Computed values

| formula | space group | system | expt. | method | remark | highest optical phonon frequency at Γ [cm⁻¹] |
|---|---|---|---|---|---|---|
| KCaZrTaO6 | F-43m | - | - | SevenNet-l3i5 (machine-learned potential) | without LO-TO splitting | 879 |
| PbFCl-type zirconium oxysulfide | - | ε$_{biax}$ = +1% in the (001) plane | - | LDA | without LO-TO splitting | 566 |
| sulphur (S) | #154 | uniaxially strained by +3% along [1$\bar{1}$00], zero transverse strain | unstrained S (Fddd): highest zone-centre phonon 476.8 cm⁻¹ (vibrational spectroscopy below 20 K) | PBE+D3(BJ) | without LO-TO splitting | 464 |
| Cd$_2$MgSeTe$_2$ | #156 | under uniaxial strain of -2.4% in the [1$\bar{1}$00] direction | - | PBEsol | without LO-TO splitting | 248 |
| GeSe$_6$Sn$_2$ | #162 | - | - | LDA | without LO-TO splitting | 262 |
| NbRu$_2$Ti | #123 | under uniaxial strain of -2.25% in the [110] direction | - | r2SCAN | without LO-TO splitting | 306 |
| 3C-silicon carbide | #216 | - | highest zone-centre phonon 797.5 cm⁻¹ (3C (zinc blende), 292 K, FTIR reflectance) | PET-OMat-S (machine-learned potential) | without LO-TO splitting | 777 |
| Cd$_2$S$_3$Te$_3$Zn$_4$ | #8 | - | - | MACE-MPA-0 (machine-learned potential) | without LO-TO splitting | 268 |
| As$_2$Ga$_3$InSb$_2$ | #35 | ε$_{biax}$ = +2% in the (001) plane | - | PBE | without LO-TO splitting | 215 |
| Ta2Si | I4/mcm | +2% biaxial strain in the (100) plane, other dimensions held | - | LDA | without LO-TO splitting | 405 |
| IrNi$_2$Si$_6$ | #139 | - | - | SevenNet-l3i5 (machine-learned potential) | without LO-TO splitting | 358 |
| WMoO6 | P4mm | - | - | PBE | without LO-TO splitting | 985 |
| KLiSe | #129 | - | - | PBE+D4 | without LO-TO splitting | 370 |
| titanium mononitride (TiN) | - | - | - | WC | without LO-TO splitting | 533 |
| CHfTiW | #187 | - | - | MACE-MPA-0 (machine-learned potential) | without LO-TO splitting | 481 |
| zinc metastannate (ZnSnO$_3$) | #155 | - | - | PBE+D3(BJ) | without LO-TO splitting | 606 |